Calculated properties

Task: estimate the r2SCAN meta-GGA result for B1 InN.
Answer: G_VRH 106.4 GPa, isotropic Young's modulus in the Voigt–Reuss–Hill (VRH) scheme 268.0 GPa, elastic tensor component C11 289.3 GPa, elastic tensor component C12 134.0 GPa and elastic tensor component C44 131.3 GPa

Q: What does GGA-PBEsol give for orthorhombic Ru3CoNb2Ti2 in No. 69 (-2.25% biaxial strain in the (100) plane, other dimensions held)?
A: The calculated electronic band gap is 0.0 eV.

Q: What does vdW-DF-cx give for tetragonal PdFeMn in No. 107 (on the lattice of MnFeNi)?
A: The magnetization M is 0.0 Bohr magnetons per atom.

Task: estimate the HSE06 hybrid DFT result for a freestanding sheet of SnSSe.
Answer: calculated electronic band gap 1.7 eV

Task: estimate the r2SCAN meta-GGA result for Ti2CSn MAX phase in No. 194.
Answer: frequency of the lowest Γ-point optical mode (negative values denote imaginary frequencies) 70.57 cm⁻¹

Q: What does GGA-PBEsol give for cubic NiGeC in No. 216?
A: The calculated electronic band gap is 0.0 eV.

Task: estimate the GGA-PBEsol result for TiNiSi2 in P4/mmm (+1% biaxial strain in the (001) plane).
Answer: cell parameter a 3.814 angstrom, c-axis lattice parameter 3.471 angstrom, density ρ 5.351 g/cm3, average distance from each atom to its closest neighbor 2.578 angstrom, distance from silicon to the closest atom in its first coordination shell 2.578 angstrom and maximum first-shell bond length around silicon 2.697 angstrom

Q: What does SevenNet-l3i5 (machine-learned potential) give for nickeline (NiAs) in P63/mmc?
A: The cell volume per atom is 14 Å³ per atom.
Experiment gives NiAs (P63/mmc) a volume of 14.07 Å³/atom (diffraction).

Task: estimate the r2SCAN meta-GGA result for hexagonal Ti6CrC4Si in No. 187.
Answer: electronic DOS in a window of about ±0.4 eV centered on the Fermi energy 0.336 states/eV per atom, spin polarization ratio near the Fermi energy 3.85 % and maximum local spin moment 3.309 μ_B

Task: estimate the GGA-PBE result for a freestanding sheet of ordered Hf0.8Zr0.2S2 (+3% uniaxial strain in its plane, at right angles to a shortest lattice vector).
Answer: calculated electronic band gap 1.2 eV

Q: What does LAK give for tetragonal Zr2Pb3O7 in No. 139 (remark: doubtful: it includes the strain energy of another functional's geometry)?
A: The formation energy is -2.5 eV atom⁻¹.

Task: estimate the DFT-LDA result for E-phase NiTiSi (+2% biaxial strain in the (001) plane).
Answer: electronic DOS in a window of about ±0.4 eV centered on the Fermi energy 0.546 states/eV per atom, energy difference ΔE with respect to the unstrained lattice 10.87 meV atom⁻¹ and half-trace of the in-plane stress tensor (compression negative) 6.671 GPa

Q: What does DFT-LDA give for orthorhombic AlBNP in No. 25 (remark: doubtful: it includes the strain energy of another functional's geometry)?
A: The formation energy is 0.2 eV atom⁻¹.

Task: estimate the MS2 result for SnSi3 in P3m1 (+1.6% uniaxial strain along [11-20], other dimensions held) (remark: doubtful: it includes the strain energy of another functional's geometry).
Answer: energy difference ΔE with respect to the unstrained lattice -0.604 meV atom⁻¹

Task: estimate the GGA-PBEsol result for tetragonal InLiCs2Cl6 in No. 123 (-0.8% biaxial strain in the (001) plane).
Answer: cell volume per atom 28 Å³ per atom
In experiments on unstrained InLiCs2Cl6 (R-3m), the volume is 28.02 Å³/atom (diffraction).

Q: What does GGA-PBE give for Ge3C in C2/m (-1% biaxial strain in the (010) plane)?
A: The cell volume per atom is 17 Å³ per atom.

Q: What does rSCAN give for WC-type NbN in No. 187?
A: The electronic DOS in a window of about ±0.2 eV centered on the Fermi energy is 0.088 states/eV per atom.

Q: What does PET-OMat-S (machine-learned potential) give for trigonal GaAuTe2 in No. 164?
A: The formation energy is -0.1 eV atom⁻¹.

Q: What does rev-vdW-DF2 give for monoclinic Na5In3O4 in No. 8?
A: The cell volume per atom is 22 Å³ per atom.

Task: estimate the LAK result for orthorhombic TiSiO4 in No. 65.
Answer: formation energy -3.1 eV atom⁻¹

Task: estimate the GGA-PBEsol result for monoclinic InAg in No. 12 (+1.5% biaxial strain in the (001) plane).
Answer: frequency of the lowest Γ-point optical mode (negative values denote imaginary frequencies) 68.96 cm⁻¹

Q: What does r2SCAN meta-GGA give for orthorhombic ordered Pb2CdSe2Te0.5S0.5 in No. 38 (remark: doubtful: it includes the strain energy of another functional's geometry)?
A: The formation energy is -0.6 eV atom⁻¹.

Task: estimate the GGA-PBE result for wurtzite AlAs.
Answer: elastic tensor component C33 141.3 GPa, elastic tensor component C44 31.70 GPa, ν_H 0.259, empirically estimated Vickers hardness 5.825 GPa, longitudinal sound speed in the polycrystalline material 5.748 km s⁻¹ and transverse sound velocity v_t of the polycrystalline aggregate 3.276 km s⁻¹
When AlAs (F-43m) is measured, the longitudinal speed of sound is 5.7 km/s (approximate, derived from GaAs/AlAs superlattice line frequencies with elastic model, along growth axis, Raman folded acoustic phonons). When AlAs (sphalerite, F-43m) is measured, the microindentation hardness is 5 GPa (50 g load). When AlAs (zincblende, F-43m) is measured, the Poisson's ratio is 0.26.

Task: estimate the r2SCAN meta-GGA result for a sheet of HfSe2 (+2.4% uniaxial strain in its plane, at right angles to a shortest lattice vector).
Answer: frequency of the lowest Γ-point optical mode (negative values denote imaginary frequencies) 99.57 cm⁻¹

Q: What does GGA-PBEsol give for orthorhombic HfYC4 in No. 47 (+1% biaxial strain in the (001) plane)?
A: The maximum first-shell bond length around yttrium is 2.927 angstrom and the perpendicular strain ε_⊥ along the (001) normal is -0.265 %.

Q: What does DFT-LDA give for a freestanding sheet of WTaSe4?
A: The vacuum work function is 5.6 eV.

Q: What does PBE+D3(BJ) give for MgI2 in R-3m (-1.6% biaxial strain in the (0001) plane)?
A: The energy difference ΔE with respect to the unstrained lattice is 3.521 meV atom⁻¹ and the half-trace of the in-plane stress tensor (compression negative) is -1.029 GPa.

Task: estimate the GW (G₀W₀@PBEsol) result for wurtzite ZnO in P63mc (+2.4% uniaxial strain along [0001]).
Answer: calculated direct gap E_g,dir 1.776 eV
Experiment gives unstrained ZnO (P63mc) a band gap of 3.37 eV (300 K).

Task: estimate the GGA-PBEsol result for trigonal ZnCdMgO3 in No. 156 (+1% biaxial strain in the (11-20) plane).
Answer: perpendicular strain ε_⊥ along the (11-20) normal -0.864 %

Task: estimate the GGA-PBEsol result for Li2ZrF6 in P-31m.
Answer: cell volume per atom 11 Å³ per atom
When it is measured, the volume is 11.09 Å³/atom (diffraction).

Task: estimate the GGA-PBEsol result for cubic Zn2Ta in No. 227 (on the lattice of MgZn2).
Answer: average distance from each atom to its closest neighbor 2.713 angstrom and ⟨d⟩ from the Ta site to its 16 NNs 3.041 angstrom

Q: What does WC give for monoclinic CSi7 in No. 8 (+1.5% biaxial strain in the (001) plane)?
A: The electronic DOS in a window of about ±0.2 eV centered on the Fermi energy is 0.075 states/eV per atom.